Computed values

BLYP gives NiSnSb2 (space group P3m1) a calculated band gap of 0.00 eV.

PBEsol+DMFT predicts that NiCl2 (space group P63mc) has a calculated band gap of 5.04 eV. Experimentally, NiCl2 (phase not stated) has a band gap of 4.7 eV (charge-transfer gap).

hybrid DFT (HSE06) gives CaY4Rh5 (space group P4/mmm) a calculated band gap of 0.00 eV.

hybrid DFT (HSE06) gives Sc3FeC4 (010) (space group Immm) (10.8 Å thick film) a calculated band gap of 0.00 eV. Experiment gives bulk Sc3FeC4 (Immm) a band gap of 0 eV (a metal, no gap).

hybrid DFT (HSE06) gives Sr2ZnO3 (001) (space group C2/c) (17.7 Å thick film) a calculated band gap of 3.57 eV.

vdW-DF3-opt1 gives Au2GeBi2 (010) (space group P-1) (6.0 Å thick film) a calculated band gap of 0.00 eV.

DFT (r2SCAN) predicts that AgAlSiTeSe3 (space group P1) has a calculated band gap of 2.17 eV.

hybrid DFT (HSE06) predicts that Y2Sc2Ge2N (100) (space group I4/mmm) (10.6 Å thick film) has a calculated band gap of 0.00 eV.

GW (G0W0 from r2SCAN) predicts that WO2Cl2 (space group Cc) has a calculated band gap of 4.11 eV. Measurements on it find a band gap of 2.8 eV (UV-vis diffuse reflectance).

hybrid DFT (HSE06) gives orthorhombic perovskite CaVO3 (100) (8.0 Å thick film) (remark: doubtful) a calculated band gap of 0.67 eV.

HISS+SOC gives a (010) film of MgHgS2 (about 9 Å thick (on the ordered crystal's own axes), with Pb for the outermost Hg) a calculated band gap of 2.53 eV.

LDA (VWN) gives YPdAuIn (110) (space group F-43m) (9.6 Å thick film) a calculated band gap of 0.00 eV.

hybrid DFT (HSE06) predicts that the (11-20) surface of Mg4Pt2PdAg (space group R-3m) (11.2 Å film) has a calculated band gap of 0.00 eV.

GW (G0W0 from r2SCAN) gives SrSn2Se3 (space group P-3m1) a calculated band gap of 0.67 eV.

WC predicts that Pt3In (space group P63/mmc) has a calculated band gap of 0.00 eV. Experimentally, Pt3In (Cu3Au type, Pm-3m) has a band gap of 0 eV (a metal, no gap).

hybrid DFT (HSE06) predicts that a (110) film of Y2ZnIn (about 8 Å thick, with Al for the outermost In) has a calculated band gap of 0.00 eV.

hybrid DFT (HSE06) predicts that BaSi2 (10-11) (space group P6/mmm) (14.5 Å thick film) has a calculated band gap of 0.00 eV. Experimentally, bulk BaSi2 (Pnma) has a band gap of 1.3 eV.

HISS gives YScCu2 (space group P4/mmm) a calculated band gap of 0.00 eV.

LC-ωPBE predicts that Zn4STe2Se (space group Pm) has a calculated band gap of 6.18 eV.

hybrid DFT (HSE06) gives CaCd3Zn2N2As2 (space group Pm) a calculated band gap of 0.00 eV.

DFT (r2SCAN) gives Pt6Ni2Al (001) (space group C2/m) (7.7 Å thick film) a calculated band gap of 0.00 eV.

HISS gives EuCu2Al (space group C2/m) a calculated band gap of 0.00 eV.

hybrid DFT (HSE06) predicts that ScIn2N3 (space group P3m1) has a calculated band gap of 1.66 eV.

optB88-vdW gives Au5Cu (space group P-62m) a calculated band gap of 0.00 eV.